HSE06@PBE run on GeSi5 (space group Imm2, no. 44), +1% [001] uniaxial strain finished: calculated band gap = 1.05 eV
PBE+D3 run on ordered Al0.5Ga0.5F3 (space group R-3, no. 148) finished: calculated band gap = 5.69 eV
revPBE+D3(BJ) run on Ga4P3As (space group Cm) finished: calculated band gap = 1.33 eV; vs lab value: GaP0.75As0.25 (alloy, F-43m): band gap = 2.12 eV (300 K, indirect, single-crystal epitaxial film, optical measurement)
PBE+D3(BJ) run on Pt2SSeTe2 (space group P3m1, no. 156) finished: calculated band gap = 0.00 eV
PBE run on ordered ZnTe0.5Se0.5 (space group P-4m2, no. 115), +1% (100) biaxial strain finished: calculated band gap = 0.76 eV; vs lab value: unstrained ZnTe0.5Se0.5 (alloy, F-43m): band gap = 2.3 eV
LDA (VWN) run on cadmium tin oxide (CdSnO2) (space group P4mm, no. 99) finished: calculated band gap = 0.36 eV
r²SCAN run on ordered CdSe0.4Te0.6 (space group R3m, no. 160) finished: calculated band gap = 0.62 eV; vs lab value: CdSe0.4Te0.6 (alloy): band gap = 1.32 eV (minimum of gap versus composition)
HSE06@PBE run on Cd3ZnSe2Te2 (space group Cm) finished: calculated band gap = 1.18 eV
PW91 run on B2 mercury telluride finished: calculated band gap = 0.00 eV; vs lab value: HgTe (F-43m): band gap = 0.0 eV (300 K)
LDA run on WMoSe2Te2 (space group P3m1) finished: calculated band gap = 0.59 eV
PBEsol run on cadmium zinc aluminum oxide (CdZnAl4O8) (space group F-43m, no. 216) finished: calculated band gap = 3.20 eV
RPBE run on CdGeAs2 (space group Amm2) finished: calculated band gap = 0.00 eV; vs lab value: CdGeAs2 (phase not stated): band gap = 0.54 eV (single crystal, 80 K, p-type, photoconductivity)
LAK run on vanadium chromium nitride (V4CrN5) (space group I4/m, no. 87), in the Ti4CrN5 lattice finished: calculated band gap = 0.00 eV
PBEsol run on gallium arsenide (GaAs), +4.5% [110] uniaxial strain (remark: doubtful: the gap is so narrow that the bands may be crossed or inverted) finished: calculated band gap = 0.07 eV; vs lab value: unstrained GaAs (zincblende, F-43m): band gap = 1.42 eV (300 K, spectroscopic ellipsometry)
PBE0 run on GeBi4Te7 (space group P-3m1, no. 164), [1-100], [0001] shear strain component = +4.5% finished: calculated band gap = 1.26 eV; vs lab value: unstrained GeBi4Te7 (layered, alternating Bi2Te3 quintuple and GeBi2Te4 septuple layers, PbBi4Te7 type, P-3m1): band gap = 0.17 eV (single crystal, 23 K, ARPES)
LAK run on Sn3PO4F3 (space group R3), +1.6% uniaxial strain along [1-100] finished: calculated band gap = 4.13 eV; vs lab value: Sn3PO4F3 (R3): optical gap = 4.31 eV (at room temperature, by diffuse reflectance, on a powder)